Simulation summary

defect pyrochlore CsW2O6, under biaxial strain of +3% in the (001) plane, other dimensions fixed / DFT-PBE / energy relative to the unstrained cell: 23.09 meV/atom / mean in-plane stress, positive in tension: 7.999 GPa
CSi3 (R3m, rhombohedral), -2.4% (0001) biaxial strain / MACE-MPA-0 (machine-learned potential) / energy relative to the unstrained cell: 4.352 meV/atom / mean in-plane stress, positive in tension: -1.686 GPa
InB3N4 (P-43m, cubic) / GFN1-xTB (tight binding) / lowest optical phonon at the zone centre (negative if imaginary): 252.1 cm⁻¹
ScInSi2O7 (C2, monoclinic), shear strain of +4.5% between the [010] and [001] directions / DFT-PBE / energy relative to the unstrained cell: 6.485 meV/atom / shear stress: 3.780 GPa
Ti4C3N (Pm-3m, cubic) / DFT-PBE / energy of formation: -1.14 eV per atom
Fe3Co2Mn (P-3m1), +2% biaxial strain in the (10-10) plane, other dimensions held / DFT-PBEsol / net moment: 2.21 μB per atom
WTiO4 (Pmmm, orthorhombic), under biaxial strain of +3% in the (100) plane, other dimensions fixed / DFT-PBEsol / density of states within about 0.4 eV of the Fermi level: 0.450 states/eV per atom / energy relative to the unstrained cell: 31.39 meV/atom / mean in-plane stress, positive in tension: 14.74 GPa
GeSiO4 (Cc), -0.8% biaxial strain in the (001) plane / revPBE (remark: doubtful) / hole mass (harmonic mean over directions): 3.876 m_e
ordered Ge0.5Sn2.5N4 (F-43m, cubic) / PET-OMAD-S (machine-learned potential) / volume: 12.6 Å³ per atom
WSiC2 (P3m1, trigonal) / DFT-PBEsol (remark: without LO-TO splitting) / top optical phonon: 787 cm⁻¹
K2AuAs (Cmcm, orthorhombic), under biaxial strain of +2% in the (001) plane, other dimensions fixed / DFT-PBEsol / hole mass (harmonic mean over directions): 1.328 m_e / energy relative to the unstrained cell: 3.938 meV/atom / mean in-plane stress, positive in tension: 1.071 GPa
15R-zinc sulfide / WC (remark: doubtful: it includes the strain energy of another functional's geometry) / energy relative to the P63mc (form 1) structure: -0.13 meV/atom
AuBiH4 (Cmmm, orthorhombic), P = 2 GPa / rev-vdW-DF2 / density of states within about 0.2 eV of the Fermi level: 0.241 states/eV per atom
zinc-blende GaN (F-43m) / Stillinger-Weber (force field) / volume: 11.5 Å³ per atom [observed: GaN (P63mc): volume = 11.52 Å³/atom (diffraction)]
Ba2ZrTiO6 (Fm-3m), +3% uniaxial strain along [001] / GW (G0W0 from PBE) / calculated band gap: 3.73 eV [observed: unstrained Ba2ZrTiO6 (alloy, Pm-3m): band gap = 3.3 eV (diffuse reflectance)]
ZnGaAlO4 (Imma, orthorhombic), -1.2% (001) biaxial strain / PBE+D3(BJ) / mean electron mass: 0.30 electron masses